DFT results

Compound & Space group & System & observed & Method & Remark & Result \\
\hline
C2NbTi & P4/mmm & - & - & PET-OMAD-S (machine-learned potential) & - & atomic volume 10 Å3/atom \\
NbS2TaTe2 & P-6m2 & - & - & PBE+D3(BJ) & - & density of states within about 0.4 eV of the Fermi energy 0.747 states/eV per atom \\
Hf2Zr2S4TeSe3 & - & sheet & - & HSE06 & - & calculated energy band gap 1.0 eV \\
SnGeBi2Sb2Te8 & P2 & - & - & PBE & doubtful: the cell and its end members may not have kept one structure & excess enthalpy over a mechanical mixture of P2 GeBiSbTe4 and P2 SnBiSbTe4 2.609 meV atom⁻¹ \\
Au2Cu5Pd & P4/mmm & - & - & PBE & - & length of lattice vector a 3.916 angstrom; unit-cell parameter c 7.276 angstrom \\
HgMg4S5 & Cm & P at the S position (P_S) (site 2 of 5), 1 in every 15 substituted & - & PBEsol & doubtful: the moment doesn't fit the electron count, so bands are partly filled on this k-mesh & total spin moment per cell 0.556 μB; largest single-site spin moment (m_max) 0.095 μB \\
GeHfO8SiSn & P-1 & - & - & r2SCAN & doubtful: it includes the strain energy of another functional's geometry & E_f -2.5 eV atom⁻¹ \\
Ba2HgBi2 & Ibam & - & - & PBE+D3 & - & E_f -0.7 eV atom⁻¹ \\
fluorite CdF2 & Fm-3m & neutral Cd vacancy, 24-atom cell & undoped CdF2 (Fm-3m): band gap 7.8 eV (an indirect gap, at an unstated temperature) & PBEsol & - & calculated width of the largest electronic gap close to EF 3.224 eV; calculated occupied-unoccupied gap 0.000 eV \\
zinc-blende GeSi(110) surface & - & 4.0 Å layer with hydrogen surface passivation & - & HSE06@PBE & - & electron affinity 2.6 eV \\
graphite (C) & P63/mmc & - & - & rev-vdW-DF2 & - & minimum optical phonon frequency ω_min at the Γ point (imaginary modes negative) 48.16 cm⁻¹ \\
S4TeZn5(100) surface & I-4m2 & thickness t = 3.9 Å & - & PBEsol & doubtful: the cells may differ in a second way, such as a distortion that only some of them made, so their differences needn't come from the stated change & electron affinity 3.2 eV \\
TiNbO4 & Cmmm & (100) surface, 6.6 Å film & - & PBE & doubtful: it includes the strain energy of another functional's geometry & surface energy 0.4 J m-2 \\
Ga5As4Sb & Cm & (010) surface, 8.1 Å film & - & PBE & - & electron affinity 3.8 eV \\
C3Ge2Si4Sn(11-20) surface & R3m & thickness t = 7.0 Å & - & r2SCAN & - & density of states within about 0.2 eV of the Fermi energy 0.177 states/eV per atom \\
AsMg6Sb3 & R-3m & - & - & PET-OMat-S (machine-learned potential) & - & G_VRH 21.45 GPa; VRH-averaged elastic modulus E 54.47 GPa; ω_max(Γ) of the simulation cell 302.3 cm⁻¹; Hill-averaged Poisson ratio 0.270; longitudinal wave speed cL in a polycrystal 4.436 km s⁻¹; vt (polycrystal) 2.492 km s⁻¹ \\
rock-salt PbSe & - & neutral vacancy on the Pb sublattice (V_Pb), periodic cell with 32 atoms & - & PBE & doubtful & total spin moment per cell 0.324 μB; largest single-site spin moment (m_max) 0.021 μB \\
HfO4Ti(001) surface & P2/c & thickness t = 7.7 Å & HfO4Ti (orthorhombic, Pbcn): optical gap 3.42 eV (film, as deposited, indirect allowed transition, XPS Hf:Ti 0.48:0.52, optical absorption) & HSE06 & - & calculated energy band gap 3.8 eV \\
AlGa3O6 & Cm & neutral Al on the Ga site (Al_Ga) (site 1 of 3), periodic cell with 30 atoms & Al0.5Ga1.5O3 (alloy, monoclinic beta, C2/m): band gap 5.15 eV (film, XPS energy loss onset) & PBE0@PBE & - & calculated width of the largest electronic gap close to EF 5.001 eV; calculated occupied-unoccupied gap 5.001 eV \\
BaCaO6Zr2 & Imm2 & - & - & PBE & - & atomic volume 14 Å3/atom \\
HfSe2 & P63/mmc & sheet, 4 layers & bulk HfSe2 (P-3m1): band gap 1.1 eV & LDA & doubtful: the gap is so narrow that the bands may be crossed or inverted & calculated energy band gap 0.0 eV \\
Al8KLa(010) surface & C2/m & thickness t = 6.6 Å & - & PBE & doubtful & density of states within about 0.2 eV of the Fermi energy 0.486 states/eV per atom \\
AlIn2O6Sc & Cm & - & - & PW91 & doubtful & directionally averaged hole effective mass (harmonic mean) 3.123 mₑ \\
FeLiP(100) surface & P4/nmm & thickness t = 5.5 Å & - & PBEsol & doubtful & density of states within about 0.2 eV of the Fermi energy 0.967 states/eV per atom \\